Computed values

Measurements on ZrB2 (P6/mmm) find a shear modulus of 221.2 GPa, a Young's modulus of 500 GPa (ceramic, 298 K), a C11 of 567.8 GPa (single crystal, 300 K), a C12 of 56.9 GPa (single crystal, 300 K) and a C13 of 121 GPa (hexagonal). At the GGA-PBEsol level, AlB2-type zirconium boride (P6/mmm, hexagonal) shows an average DOS within approximately ±0.2 eV of the Fermi level of 0.098 states/eV per atom, a G_H of 244.0 GPa, a Young's modulus (Voigt–Reuss–Hill average) of 552.7 GPa, a stiffness matrix element C11 of 589.6 GPa, a stiffness matrix element C12 of 54.87 GPa and a stiffness matrix element C13 of 129.1 GPa.
In experiments on YCu (Pm-3m), the Poisson's ratio is 0.3 (from measured elastic constants). In experiments on YCu (Pnma), the Debye temperature is 260 K (calorimetric, calorimetry 2-80 K). At the PET-OMAD-S (machine-learned potential) level, YCu (Pm-3m) shows a polycrystalline Poisson's ratio ν (Hill average) of 0.299, an aggregate compressional wave velocity V_P of 4.312 km/s, a transverse sound velocity v_t of the polycrystalline aggregate of 2.311 km/s and a Debye temperature from elastic constants of 282.7 K.
According to GGA-PBEsol, tetragonal LaRuGa (P4/nmm, tetragonal) has a ΔE_f of -0.51 eV atom⁻¹.
Experiment gives TiH2 (fcc, Fm-3m) at ambient pressure a = 4.44 Å (made by self-propagating combustion synthesis, X-ray diffraction) and a density of 3.75 g/cm³. At the r²SCAN level, δ-titanium(II) hydride (at 4.5 GPa) shows a unit cell dimension a of 4.367 Å, a mass density of 3.977 g/cm3, a mean nearest-neighbour distance of 1.891 Å, a shortest Ti–neighbor distance in the first coordination shell of 1.891 Å, a maximum distance from Ti to its first-shell neighbors of 1.891 Å and a (V − V_0)/V_0 of -2.828 %.
When Sr3NSb (Pm-3m) is measured, the band gap is 1.15 eV (powder, diffuse reflectance). At the GGA-PBE level, antiperovskite Sr3NSb shows a theoretical bandgap of 0.30 eV.
In experiments on BaS (Fm-3m) at ambient pressure, the bulk modulus is 55.6 GPa. At the LDA level, rock-salt BaS (Fm-3m) (at 1.5 GPa) shows a bulk modulus K of 58 GPa.
At the LDA level, cubic LuRu2Sn (Fm-3m, cubic) shows an average DOS within approximately ±0.2 eV of the Fermi level of 1.136 states/eV per atom and an average v_F of 2.734 10⁵ m/s.
According to PET-OMat-S (machine-learned potential), tetragonal WMoRhAl5 (P4/mmm, tetragonal) has a bulk modulus K of 155 GPa.
According to GGA-PBEsol, calcite calcium carbonate (-1.5% uniaxial strain along [0001]) has an avg. transverse strain ε_T of 0.408 %.
According to GGA-PBEsol, cubic ScNi2 (Fd-3m, cubic) has an average DOS within approximately ±0.2 eV of the Fermi level of 0.714 states/eV per atom, a G_H of 68.81 GPa, a Young's modulus (Voigt–Reuss–Hill average) of 180.2 GPa, a stiffness matrix element C11 of 224.0 GPa, a stiffness matrix element C12 of 124.3 GPa and a stiffness matrix element C44 of 85.37 GPa.
At the PET-OMAD-S (machine-learned potential) level, rhombohedral Pb2NH (R-3m, rhombohedral) shows a frequency of the lowest Γ-point optical mode (negative values denote imaginary frequencies) of -352.8 1/cm.
According to LDA, GaAl2N3 (I4/mmm) (-2.25% biaxial strain in the (100) plane) has a volume of 8.2 A^3/atom.
Experimentally, AgGaTe2 (I-42d) has a bulk modulus of 41.2 GPa (by x-ray diffraction under pressure, on a powder). According to GGA-PBEsol, chalcopyrite silver gallium ditelluride has a bulk modulus K of 49 GPa.
At the PET-OMAD-S (machine-learned potential) level, scheelite SrWO4 (I41/a) shows a G_H of 30.29 GPa, a Young's modulus (Voigt–Reuss–Hill average) of 79.33 GPa, a stiffness matrix element C11 of 116.5 GPa, a stiffness matrix element C12 of 63.94 GPa, a stiffness matrix element C13 of 42.62 GPa and a stiffness matrix element C33 of 100.6 GPa.
In the lab, AlSb (F-43m) shows a volume of 28.86 Å³/atom (diffraction). According to GGA-PBE, cubic aluminium antimonide (AlSb) (F-43m, cubic) has a volume of 30.5 A^3/atom.
According to r²SCAN, inverse perovskite La3InN has an intrinsic resistivity at 300 K of 40.9 uOhm cm.